Compound & Symmetry & Case & Method & Remark & Result & observed \\
\hline
AsGa$_{5}$Sb$_{4}$ & P4/mmm, #123 & - & optB86b-vdW & doubtful: it includes the strain energy of another functional's geometry & formation energy from the elements 0.14 eV/atom & - \\
FeCu & R-3m & - & PBE & - & DOS near E$_{F}$ (about ±0.2 eV) 0.875 states/eV per atom; average band velocity magnitude at E$_{F}$ 3.712 10⁵ m/s; spin polarization ratio near the Fermi energy -41.40 %; largest local spin magnetic moment μ$_{spin}$ 2.327 μB & Fe0.5Cu0.5 (alloy, Fm-3m): ordered moment 2.35 μB (for Fe, low-temperature saturation magnetization) \\
Ge2SbGaTe5 & P3m1 & -0.75% biaxial strain in the (0001) plane & rev-vdW-DF2 & - & lattice constant a 4.161 Å; unit cell dimension c 16.86 Å; crystallographic density D$_{x}$ 6.402 g/cc; average nearest-neighbor distance 2.918 Å; minimum first-shell coordination distance d$_{min}$ of Te 2.774 Å; distance from Te to its farthest first-shell neighbor 3.179 Å & - \\
CaClNSr & R3m, #160 & ε$_{biax}$ = +3.6% in the (0001) plane & PBE & - & volume per atom 22.5 Å³/atom & - \\
Ni4AgCuSn2 & R-3m & -0.75% biaxial strain in the (10-10) plane & PBE & - & (10$\bar{1}$0) out-of-plane strain 1.052 % & - \\
AlAsIn$_{2}$P$_{2}$ & Cm, #8 & uniaxially strained by +2% along [010] & PBEsol & without LO-TO splitting & highest-frequency Γ mode without LO–TO splitting 411 cm⁻¹ & - \\
body-centered cubic W & - & +2% (001) biaxial strain, out-of-plane dimension fixed & PBEsol & - & computed E$_{gap}$ 0.00 eV & unstrained W (Im-3m): band gap 0 eV (a metal, no gap) \\
Ga$_{3}$In$_{2}$P$_{5}$ & C2, #5 & - & HSE06@PBE & - & computed lowest direct band-gap energy E$_{dir}$ 2.093 eV & Ga0.6In0.4P (alloy, F-43m): optical gap 1.85 eV (continuous film 3-3.5 nm thick on GaP(111), made by In ion implantation and annealing, optical absorption edge extrapolation) \\
NbSi$_{6}$Ta$_{2}$ & C222, #21 & ε$_{biax}$ = +2% in the (001) plane & PBEsol & - & volume per atom 14.8 Å³/atom & - \\
Ba2ZrTiO6 & Fm-3m & -1.6% biaxial strain in the (110) plane & LDA+U+SOC & - & strain energy E$_{s}$ 8.085 meV per atom; direction-averaged in-plane stress σ$_{ip}$ (positive for tension) -6.288 GPa & - \\
AgCuAl3 & R3m & - & PBE & - & lattice constant a 2.868 Å; crystallographic density D$_{x}$ 5.322 g/cc; average nearest-neighbor distance 2.706 Å & - \\
wurtzite AlN & - & - & B3LYP & - & computed lowest direct band-gap energy E$_{dir}$ 6.017 eV & band gap 6.2 eV (2H, direct) \\
Ga2TeSe & P-6m2 & - & PBE+D3(BJ) & - & bulk modulus B 29 GPa & - \\
AlIr$_{3}$ & Pm$\bar{3}$m, #221 & - & MACE-MPA-0 (machine-learned potential) & - & volume per atom 14.4 Å³/atom & - \\
rock-salt PbTe & Fm-3m & - & PBEsol & - & volume per atom 33.3 Å³/atom & volume 33.73 Å³/atom (diffraction) \\
B3AlN2Sb2 & P3m1 & - & PBEsol & - & formation energy from the elements 0.27 eV/atom & - \\
BaBiMnPb & Imm2, #44 & - & MACE-MPA-0 (machine-learned potential) & - & formation energy from the elements -0.20 eV/atom & - \\
MgO$_{2}$Zn & P4/mmm, #123 & uniaxially strained by -2.4% along [110] & PBEsol & - & computed E$_{gap}$ 1.61 eV & Mg0.5Zn0.5O (alloy): band gap 4.5 eV (film) \\
GeRu$_{4}$Si$_{3}$ & R3, #146 & ε$_{biax}$ = +2.4% in the (11$\bar{2}$0) plane & PBEsol & - & unit cell dimension c 8.451 Å; crystallographic density D$_{x}$ 8.563 g/cc; average nearest-neighbor distance 2.395 Å; minimum first-shell coordination distance d$_{min}$ of Si 2.375 Å; distance from Si to its farthest first-shell neighbor 3.045 Å; (11$\bar{2}$0) out-of-plane strain -1.672 % & - \\
Al$_{2}$BaO$_{6}$Zr & I$\bar{4}$2m, #121 & - & PBEsol & - & volume per atom 10.6 Å³/atom & - \\
Ga$_{2}$Pt & P4/mmm, #123 & - & PBE & - & crystallographic density D$_{x}$ 10.50 g/cc; average nearest-neighbor distance 2.551 Å; lattice constant a 3.076 Å; unit cell dimension c 5.593 Å; mean Pt-site bond distance (CN = 12) 2.806 Å & - \\
WMoTe4 & P-6m2 & +0.5% biaxial strain in the (0001) plane & mBJ & - & computed lowest direct band-gap energy E$_{dir}$ 0.884 eV & - \\
WMoGeSi3 & Amm2 & - & SCAN & doubtful & DOS near E$_{F}$ (about ±0.2 eV) 0.075 states/eV per atom & - \\
RhPtO4 & Cmmm & - & vdW-DF & - & formation energy from the elements -0.78 eV/atom & - \\
AuCd$_{4}$ & Ccce, #68 & - & revPBE+D3(BJ) & doubtful & DOS near E$_{F}$ (about ±0.2 eV) 0.303 states/eV per atom & - \\
V5B2Si & I4/mcm & -2% uniaxial strain along [110] & r2SCAN & - & DOS near E$_{F}$ (about ±0.4 eV) 0.394 states/eV per atom; strain energy E$_{s}$ 6.099 meV per atom; applied uniaxial stress (σ > 0 for tension) -8.900 GPa & - \\
Cd$_{2}$MgO$_{6}$Zn$_{3}$ & Cm, #8 & - & HSE06@PBE & - & computed lowest direct band-gap energy E$_{dir}$ 2.106 eV & - \\
H$_{2}$KNaSe$_{2}$ & Pm, #6 & - & PBE & - & conduction-band effective mass 0.32 mₑ & - \\
AlGaN$_{2}$ & P3m1, #156 & - & r2SCAN & - & formation energy from the elements -1.14 eV/atom & - \\
Ga$_{2}$LaO$_{6}$Y & Fm$\bar{3}$m, #225 & - & MACE-MPA-0 (machine-learned potential) & - & bulk modulus B 189 GPa & - \\
LaO$_{7}$ScSi$_{2}$ & C2, #5 & +2.4% (010) biaxial strain, out-of-plane dimension fixed & PBE & - & hole effective mass m$_{h}$* harmonically averaged over directions 2.631 mₑ; strain energy E$_{s}$ 14.01 meV per atom; direction-averaged in-plane stress σ$_{ip}$ (positive for tension) 7.144 GPa & - \\
AgCsF$_{3}$ perovskite & I4/mcm, #140 & uniaxially strained by +0.75% along [110] & PBE & - & DOS near E$_{F}$ (about ±0.2 eV) 0.219 states/eV per atom; strain energy E$_{s}$ 0.010 meV per atom; applied uniaxial stress (σ > 0 for tension) -0.001 GPa & - \\